Computed values

formula, symmetry, case, experiment, method, computed band gap [eV]
NaBiS2, #43, "(0 1 0) slab, 8.7-Å-thick slab", "NaBiS2 (alloy, Fm-3m): band gap 1.4 eV (nanostructure, optical absorption)", r²SCAN, 1.14
cotunnite-type BaH2, -, -, -, WC, 2.65